We ran hybrid DFT (HSE06) on CV2Zr in P63/mmc and found that its volume is 13.5 Å³ per atom.
When Ti2VPd3Ge3 in Amm2 is calculated with DFT (LDA) (remark: not the ground state; doubtful), the density of states within about 0.2 eV of the Fermi level is 0.703 states/eV per atom.
We ran MS-B86bl on IrRh in I41/amd and found that its density of states within about 0.2 eV of the Fermi level is 0.987 states/eV per atom and its mean Fermi velocity is 5.335 10⁵ m/s.
We ran DFT-PBEsol on Be2SSe in I-42d (8 GPa) and found that its static permittivity is 7.3.
We ran DFT (LDA) on fluorite CaF2 and found that its volume is 12.9 Å³ per atom. In experiments on it, the volume is 13.50 Å³/atom (100 K, diffraction).
When Hf4InNb4Sn in Cmmm is calculated with DFT-PBEsol (remark: without LO-TO splitting), the top optical phonon is 222 cm⁻¹.
We ran DFT (r2SCAN) on K2MgS4Si in I-42m and found that its mean electron mass is 0.61 electron masses.
When Al3NbV2 in C2/m is calculated with DFT (r2SCAN), the density of states within about 0.2 eV of the Fermi level is 0.580 states/eV per atom.
We ran DFT-PBEsol on Ba4S3Se in Pm-3m and found that its hole mass (harmonic mean over directions) is 0.507 m_e, its shear modulus (Hill average) is 25.13 GPa, its Young's modulus (Hill average) is 63.52 GPa, its elastic constant C11 is 101.3 GPa and its elastic constant C12 is 16.52 GPa.
We ran hybrid DFT (HSE06) on Ta2Al3Si in Fmmm and found that its density of states within about 0.2 eV of the Fermi level is 0.200 states/eV per atom, its shear modulus (Hill average) is 43.59 GPa, its Young's modulus (Hill average) is 116.1 GPa, its Poisson's ratio (Hill average) is 0.331, its longitudinal speed of sound in a polycrystal is 5.160 km/s and its transverse speed of sound in a polycrystal is 2.591 km/s.
We ran DFT (r2SCAN) on Pt2NiAl3 in R3m (+0.5% biaxial strain in the (11-20) plane) and found that its lattice constant a is 4.054 Å, its lattice constant c is 20.98 Å, its density is 8.896 g/cm³, its mean distance to the nearest neighbour is 2.502 Å, its shortest distance from Pt to its first shell of neighbours is 2.479 Å and its longest distance from Pt to its first shell of neighbours is 2.606 Å.
When AsIRa2 in R-3m (uniaxially strained by -3% along [11-20], zero transverse strain) is calculated with DFT-PBEsol, the energy relative to the unstrained cell is 5.752 meV/atom and the uniaxial stress, positive in tension is -1.433 GPa.
When Ga2InSi in Pmmm (at the lattice parameters of InGa2Al) is calculated with r2SCAN+SOC, the calculated band gap is 0.00 eV.
We ran v2-sregTM on MgO4Zn3 in I-42m (uniaxially strained by +1% along [100], zero transverse strain) and found that its calculated smallest direct gap is 1.344 eV. Measurements on MgO4Zn3 (alloy, P63mc) find a band gap of 3.83 eV (film, optical absorption).
When GeSe2Sn in P4/mmm is calculated with SCAN, the volume is 24.6 Å³ per atom.
When BeCdZn2Te4 in R3m is calculated with hybrid DFT (HSE06), the calculated band gap is 2.04 eV.
We ran DFT-PBEsol on AgGaMn2Se4 in I-42m (at the lattice parameters of AgCd2GaSe4) and found that its lowest optical phonon at the zone centre (negative if imaginary) is 47.29 cm⁻¹.
When CuS4V2 in Imm2 (10 GPa) is calculated with MACE-MPA-0 (machine-learned potential) (remark: without LO-TO splitting), the top optical phonon is 414 cm⁻¹.
We ran DFT (r2SCAN) on AgBiI6In2 in R3 and found that its mean electron mass is 0.41 electron masses.
When Br4Cs2I2Te in I4/mmm is calculated with DD-RSH-CAM, the calculated band gap is 2.84 eV. As measured, Br4Cs2I2Te (alloy, Fm-3m) has an optical gap of 1.73 eV (300 K, UV-visible absorption onset).
When AlGa4P4Sb in Imm2 is calculated with MACE-MPA-0 (machine-learned potential), the volume is 22.4 Å³ per atom.
When AuCa2Pt in Fm-3m is calculated with DFT-PBEsol (remark: without LO-TO splitting), the top optical phonon is 222 cm⁻¹.
When B2 MnPd in Pm-3m (+2.4% isotropic strain within the (001) plane) is calculated with DFT (r2SCAN) (remark: not the ground state), the volume is 15.1 Å³ per atom. In the lab, unstrained MnPd (Pm-3m) shows a volume of 15.63 Å³/atom (diffraction).
When CdGaSbSe in R3m (-3% biaxial strain parallel to (0001), zero out-of-plane strain) is calculated with PET-OMAD-S (machine-learned potential), the energy relative to the unstrained cell is 19.57 meV/atom and the mean in-plane stress, positive in tension is -3.962 GPa.